Calculated properties

formula	space group	system	method	remark	result	expt.
SrCd2Sb2	P-3m1	-	PBE0	-	unit-cell parameter a 4.750 angstrom; lattice parameter c 7.878 angstrom	a = 4.709, c = 7.822 Å (diffraction)
CsTa₃O₆(SeO₃)₂	P3̄m1, no. 164	based on the r2SCAN crystal structure	PBE0	-	calculated electronic band gap 4.94 eV	-
pyrochlore La₂Hf₂O₇	-	-	r2SCAN+rVV10	-	average volume per atom 14.1 Å³ per atom	-
Na2MoO4	Fd-3m	-	r2SCAN+D3	-	static relative permittivity 5.7	static permittivity = 4.1 (α, ceramic, at 13.394 GHz, sintered at 660 °C)
NaB₃O₅	P2₁/c, no. 14	-	PET-OMATPES (a learned potential that was trained on r2SCAN), at its own relaxed structure and not DFT's	-	average volume per atom 11.0 Å³ per atom	volume = 11.12 Å³/atom (diffraction)
Sr(NO₃)₂	Pa3̄, no. 205	-	revPBE+D3	-	unit-cell parameter a 7.902 angstrom	a = 7.822 Å (173 K, diffraction)
CoTa2O6	P42/mnm	-	r2SCAN+D4	-	average volume per atom 11.4 Å³ per atom	volume = 11.43 Å³/atom (diffraction)
TmAu₃	Pmmn, no. 59	-	HSE06, corrected for spin-orbit coupling	-	formation energy -0.73 eV atom⁻¹	-
monoclinic KClO₃	P2₁/m, no. 11	-	r2SCAN+D4	-	average volume per atom 16.6 Å³ per atom	volume = 17.05 Å³/atom (diffraction)
Nb5Ge3	I4/mcm	-	vdW-DF3-opt2	-	net spin moment 0.00 μB/atom	-
hcp Sc	-	-	HSE06	-	compression modulus 60 GPa	bulk modulus = 56 GPa (polycrystal, 298 K)
defect chalcopyrite HgGa₂S₄	I4̄, no. 82	based on the r2SCAN crystal structure	r2SCANh	-	calculated lowest direct bandgap 2.64 eV	smallest direct gap = 2.84 eV (thiogallate, 300 K, optical)
α-NbO₂	-	-	HSE06+D3	-	Debye temperature 603 K	Debye temperature = 591 K (single crystal, 295 K, from elastic constants, ultrasonic pulse transit times)
yttrium iron garnet (Y₃Fe₅O₁₂)	-	-	PBE+D3	of the electrons alone, at long wavelengths	refractive index (RI) 3.11; optical anisotropy Δn 0.000	refractive index = 2.22 (single crystal, at 1153 nm)
CoSb₂O₆	P4₂/mnm, no. 136	-	revPBE+D3	D3 may have made this false	unit-cell parameter a 4.692 angstrom; lattice parameter c 9.490 angstrom	a = 4.64, c = 9.25 Å (trirutile)
MgCr2O4	Cmcm	-	rev-vdW-DF2	-	average volume per atom 9.3 Å³ per atom	MgCr2O4 (Fd-3m): volume = 10.33 Å³/atom (diffraction)
2H-MoSe₂	-	-	revPBE+D3	-	elastic modulus C33 100 GPa; elastic modulus C44 33.6 GPa; elastic modulus C66 78.1 GPa	C33 = 54.9 GPa (femtosecond pump-probe), C44 = 17.75 GPa (Raman spectroscopy), C66 = 71 GPa (single crystal, micro-Brillouin light scattering)
rutile MgF2	P42/mnm	-	B3LYP	the highest of several in any direction	LO(Γ) frequency 609 cm^-1	-
trigonal Te	P3₁21, no. 152	-	HSE06	-	calculated electronic band gap 1.01 eV	band gap = 0.33 eV (0 K)
bismuthinite (Bi₂S₃)	-	-	r2SCAN, corrected for spin-orbit coupling	-	formation energy -0.30 eV atom⁻¹	formation enthalpy = -143.1 kJ/mol (298 K, tabulated standard enthalpy of formation)
Li2Pd3B	P4332	-	r2SCAN+D3	-	unit-cell parameter a 6.726 angstrom	a = 6.753 Å
NaTl-type LiIn	-	-	LDA	-	isotropic modulus of rigidity 17.2 GPa; isotropic Young's modulus 45.5 GPa; orientation-averaged Poisson's ratio 0.327; elastic modulus C11 50.4 GPa; elastic modulus C12 40.4 GPa; elastic modulus C13 40.4 GPa	C11 = 55.89 GPa (single crystal, 293 K, ultrasonic), C12 = 41.69 GPa (single crystal, 293 K, ultrasonic)
BiCuOSe	P4/nmm, no. 129	-	r²SCAN	-	compression modulus 86 GPa	bulk modulus = 83 GPa (powder, synchrotron XRD in diamond anvil cell)
α-MnMoO₄	-	-	optB86b-vdW	-	unit-cell parameter a 10.444 angstrom; b-axis length 9.441 angstrom; lattice parameter c 7.134 angstrom; angle between the a and c axes 107.10 degrees	a = 10.469, b = 9.516, c = 7.143 Å (single crystal, single-crystal X-ray diffraction, on the paper's own axes)
Ba₃Cr₂O₈	R3̄m, no. 166	-	HSE06	-	average volume per atom 15.7 Å³ per atom	volume = 15.74 Å³/atom (diffraction)
α-BeH₂	Ibam, no. 72	-	HSE06	-	formation energy -0.08 eV atom⁻¹	BeH2 (phase not stated): formation enthalpy = -4.6 kcal/mol (298.15 K)
CsLu₇S₁₁	Cmce, no. 64	-	HSE06+D3	-	average volume per atom 24.4 Å³ per atom	volume = 25.13 Å³/atom (293 K, diffraction)
tolbachite (CuCl₂)	C2/m, no. 12	-	optB88-vdW	-	spin contribution to the Cu magnetic moment 0.46 Bohr magnetons	ordered moment = 0.5 μB (for Cu, at 2 K, by neutron diffraction, on a powder)
antiperovskite MgNi₃C	-	-	AM05	-	average volume per atom 10.7 Å³ per atom	-
Pb₇Bi₄Se₁₃	C2/m, no. 12	-	r2SCAN+rVV10	-	cohesive energy 3.36 eV atom⁻¹	-
hexagonal La₂O₃	-	-	PBE0	-	elastic modulus C33 138 GPa; elastic modulus C44 63.5 GPa; elastic modulus C66 44.3 GPa	-
InCl₃	C2/m, no. 12	-	SCAN	-	calculated lowest direct bandgap 4.24 eV	-